Calculated properties

crystal  space group  method  bulk modulus K [GPa]  experiment
K2NiF4-type Sr2MnO4  -  r²SCAN+U  138  bulk modulus 129 GPa (layered perovskite, quoted from earlier high-pressure experiment)
Zr3PbN  Cmcm  r2SCAN meta-GGA  127  -